Calculated properties

At the r2SCAN+U level, Fr2TiF6 (P-3m1) shows a calculated energy band gap of 5.63 eV.
At the HSE level, Li2TlPS4 (I-42m) shows a calculated energy band gap of 2.91 eV.
According to HSE, FeIrS4 (P2_1/c) has a calculated energy band gap of 0.00 eV.
According to HSE, C12H6N4O2S (P-1) has a calculated energy band gap of 2.34 eV.
At the HSE level, K2URuO6 (Fm-3m) shows a calculated energy band gap of 0.92 eV.
At the HSE level, CaMgSi (P-62m) shows a calculated energy band gap of 0.33 eV. When CaMgSi (Pnma) is measured, the band gap is 0.26 eV (photoemission).
According to HSE, ZrFePH (P4/nmm) has a calculated energy band gap of 0.00 eV.
At the r2SCAN+U+rVV10 level, CsCdMn2Br8 (P-3) shows a calculated energy band gap of 0.00 eV.
According to HSE, FeCr2S4 (C2/m) has a calculated energy band gap of 1.58 eV.
According to r²SCAN, Sc4HfZr3N8 (R-3m) has a calculated energy band gap of 0.00 eV.
At the HSE level, BaAl(BO3)F2 (P63/m) shows a calculated energy band gap of 8.30 eV. Experiment gives BaAl(BO3)F2 (P-62c) an optical gap of 7.52 eV (UV absorption edge).
At the r²SCAN level, Ni12GaB5 (Immm) shows a calculated energy band gap of 0.00 eV.
At the HSE level, CsBa2US5 (Immm) shows a calculated energy band gap of 2.21 eV.
At the r²SCAN level, eta-Ti3NiAl2O shows a calculated energy band gap of 0.00 eV.
According to HSE, SrMnO3 (C222_1) has a calculated energy band gap of 3.55 eV. Experiment gives SrMnO3 (4H hexagonal perovskite, P63/mmc) a band gap of 2.5 eV (film, UV-Vis transmission).
At the r²SCAN level, Mg2Co5AlB2 (P4/mbm) shows a calculated energy band gap of 0.00 eV.
According to HSE, Fe7ZnAl4 (P-3m1) has a calculated energy band gap of 0.00 eV.
At the HSE level, BaGa2I4 (C2/m) shows a calculated energy band gap of 2.93 eV.
At the HSE level, RbAg3ZrS4 (P-43m) shows a calculated energy band gap of 2.39 eV.
At the HSE level, Ra2ZrSe4 (I4/mmm) shows a calculated energy band gap of 1.05 eV.
According to HSE, Ba3CaIrO6 (R-3c) has a calculated energy band gap of 1.41 eV.
At the HSE level, TlMnCrS3 (P2_1/m) shows a calculated energy band gap of 1.52 eV.
According to HSE, LaNbVO6 (C2) has a calculated energy band gap of 3.04 eV.
At the HSE level, BaCa2RuO5 (Immm) shows a calculated energy band gap of 0.00 eV.
According to HSE, Ba2CrO4 (P2_1/c) has a calculated energy band gap of 3.31 eV.
At the HSE level, Rb3Ag2SnCl9 (P-3m1) shows a calculated energy band gap of 0.56 eV.
According to HSE, CmPO4 (P2_1/c) has a calculated energy band gap of 6.98 eV.
According to HSE, NiGaF6 (R-3) has a calculated energy band gap of 3.45 eV.
According to HSE, YVSeS3 (P-1) has a calculated energy band gap of 1.83 eV.
At the HSE level, VRh5Pt6 (Immm) shows a calculated energy band gap of 0.00 eV.
According to r2SCAN+rVV10, La6RhSb2 (P-62m) has a calculated energy band gap of 0.00 eV.
At the HSE level, C7H11N3O (P2_1/m) shows a calculated energy band gap of 5.43 eV.